In the lab, BaSe (Fm-3m) shows a band gap of 3.7 eV.
Task: estimate the derived from HSE06 and from r2SCAN's bands fitted to HSE06's (with spin-orbit coupling) result for rocksalt BaSe (temperature: 300, bands: hse06, carriers: holes, doping: 19).
Answer: calculated E<sub>g</sub> (with SOC) 2.66 eV

Q: What does DFT-HSE06 give for triclinic Au<sub>5</sub>Gd<sub>3</sub>O<sub>12</sub> (P-1, triclinic)?
A: The calculated E<sub>g</sub> (with SOC) is 2.94 eV.

Q: What does r2SCAN's bands with HSE06's correction to the gap (with spin-orbit coupling) give for orthorhombic Ba<sub>2</sub>GeAs<sub>2</sub>P<sub>2</sub> (I2<sub>1</sub>2<sub>1</sub>2<sub>1</sub>, orthorhombic) (temperature: 600, carriers: electrons, doping: 19)?
A: The calculated E<sub>g</sub> (with SOC) is 1.22 eV.

Task: estimate the DFT-HSE06 result for triclinic Ta<sub>4</sub>PdCs<sub>6</sub>F<sub>28</sub> (P-1, triclinic).
Answer: calculated E<sub>g</sub> (with SOC) 4.26 eV

Task: estimate the B3LYP result for orthorhombic Ti<sub>8</sub>Ga<sub>2</sub>GeO<sub>21</sub> (Imm2, orthorhombic).
Answer: calculated E<sub>g</sub> (with SOC) 4.95 eV, volumetric mass density 3.50 g/cm3 and E<sub>hull</sub> (compound itself excluded from the hull) 75 meV/atom

Q: What does r2SCAN+U give for rhombohedral In<sub>3</sub>ScCu<sub>6</sub>Lu<sub>2</sub>O<sub>12</sub> (R-3, rhombohedral)?
A: The calculated E<sub>g</sub> (with SOC) is 1.34 eV.

When FeTe2 (Pnnm) is measured, the band gap is 0.92 eV (thermal gap).
Q: What does r2SCAN's bands with HSE06's correction to the gap (with spin-orbit coupling) give for marcasite FeTe2 (Pnnm) (temperature: 300, carriers: electrons, doping: 19)?
A: The calculated E<sub>g</sub> (with SOC) is 1.06 eV.

Q: What does DFT-HSE06 give for trigonal W<sub>3</sub>Nb<sub>2</sub>HfMgLi<sub>2</sub>O<sub>18</sub> (P3, trigonal)?
A: The calculated E<sub>g</sub> (with SOC) is 4.44 eV.

Task: estimate the r2SCANh result for orthorhombic Ga<sub>4</sub>Au<sub>3</sub>LiS<sub>8</sub> (Pmc2<sub>1</sub>, orthorhombic).
Answer: calculated E<sub>g</sub> (with SOC) 2.41 eV, volumetric mass density 5.34 g/cm3 and E<sub>hull</sub> (compound itself excluded from the hull) 35 meV/atom

Task: estimate the r2SCANh result for rhombohedral ordered BaHg<sub>3</sub>Zr<sub>0.5</sub>Ti<sub>3.5</sub>O<sub>12</sub> (R3, rhombohedral).
Answer: calculated E<sub>g</sub> (with SOC) 3.37 eV, volumetric mass density 7.89 g/cm3 and E<sub>hull</sub> (compound itself excluded from the hull) 73 meV/atom

Q: What does r2SCAN+U give for HfW6O14 (P3)?
A: The calculated E<sub>g</sub> (with SOC) is 1.21 eV.

Q: What does DFT-HSE06 give for Cr3 Fe1 O12 Tb4 (P2/m, #10) (remark: 4f levels left out)?
A: The calculated E<sub>g</sub> (with SOC) is 2.90 eV.

Q: What does derived from HSE06 and from r2SCAN's bands fitted to HSE06's (with spin-orbit coupling) give for orthorhombic Ga<sub>4</sub>PbGe<sub>3</sub>Sb<sub>4</sub>O<sub>24</sub> (Pmm2, orthorhombic) (temperature: 300, bands: hse06, carriers: electrons, doping: 19)?
A: The calculated E<sub>g</sub> (with SOC) is 2.78 eV.

Task: estimate the r2SCANh result for triclinic WNb<sub>5</sub>Li<sub>5</sub>O<sub>18</sub> (P1, triclinic).
Answer: calculated E<sub>g</sub> (with SOC) 5.11 eV, volumetric mass density 4.80 g/cm3 and E<sub>hull</sub> (compound itself excluded from the hull) 50 meV/atom

Measurements on ZnSb2O6 (P42/mnm) find a band gap of 3.35 eV (powder, UV-vis diffuse reflectance).
Task: estimate the derived from HSE06 and from r2SCAN's bands fitted to HSE06's (with spin-orbit coupling) result for ordoñezite (ZnSb<sub>2</sub>O<sub>6</sub>).
Answer: calculated E<sub>g</sub> (with SOC) 2.85 eV

Task: estimate the r2SCANh result for HgZn3Si4As8 (P-4).
Answer: calculated E<sub>g</sub> (with SOC) 1.73 eV, volumetric mass density 5.23 g/cm3 and E<sub>hull</sub> (compound itself excluded from the hull) 14 meV/atom

Q: What does HSE06+D3 give for orthorhombic TcW<sub>4</sub>TaS<sub>12</sub> (Pmmn, orthorhombic)?
A: The calculated E<sub>g</sub> (with SOC) is 1.04 eV, the volumetric mass density is 7.66 g/cm3 and the E<sub>hull</sub> (compound itself excluded from the hull) is 12 meV/atom.

Task: estimate the r2SCAN's bands with HSE06's correction to the gap (with spin-orbit coupling) result for rhombohedral Sn<sub>2</sub>CuIrRhZr<sub>2</sub>Li (R3m, rhombohedral) (temperature: 600, carriers: holes, doping: 19).
Answer: calculated E<sub>g</sub> (with SOC) 0.95 eV

Task: estimate the PBE0 result for monoclinic ordered AcZrTa<sub>0.5</sub>Nb<sub>0.5</sub>O<sub>6</sub> (P2, monoclinic).
Answer: calculated E<sub>g</sub> (with SOC) 5.94 eV, volumetric mass density 6.76 g/cm3 and E<sub>hull</sub> (compound itself excluded from the hull) 43 meV/atom

Measurements on BeTe (zinc blende, F-43m) find a band gap of 2.8 eV (300 K, indirect, optical reflection).
Task: estimate the derived from HSE06 and from r2SCAN's bands fitted to HSE06's (with spin-orbit coupling) result for hexagonal BeTe (P6<sub>3</sub>mc, hexagonal).
Answer: calculated E<sub>g</sub> (with SOC) 2.58 eV

Task: estimate the DFT-HSE06 result for tetragonal Ti<sub>7</sub>MnPb<sub>8</sub>O<sub>24</sub> (P4mm, tetragonal).
Answer: calculated E<sub>g</sub> (with SOC) 2.20 eV

Q: What does DFT-HSE06 give for triclinic ordered Hf<sub>0.875</sub>Ti<sub>0.125</sub>O<sub>2</sub> (P1, triclinic)?
A: The calculated E<sub>g</sub> (with SOC) is 4.74 eV.

Measurements on Tl2InGaTe4 (alloy, I4/mcm) find a band gap of 0.85 eV (thermal gap from resistivity and Hall carrier density).
Task: estimate the r2SCAN's bands with HSE06's correction to the gap (with spin-orbit coupling) result for Tl2InGaTe4 (P4/nbm) (temperature: 600, carriers: electrons, doping: 19).
Answer: calculated E<sub>g</sub> (with SOC) 0.81 eV

In experiments on LiNb0.75Ta0.25O3 (alloy, R3c), the band gap is 4.1 eV (diffuse reflectance).
Task: estimate the DFT-HSE06 result for Li4TaNb3O12 (R3).
Answer: calculated E<sub>g</sub> (with SOC) 5.07 eV, volumetric mass density 5.36 g/cm3 and E<sub>hull</sub> (compound itself excluded from the hull) 2 meV/atom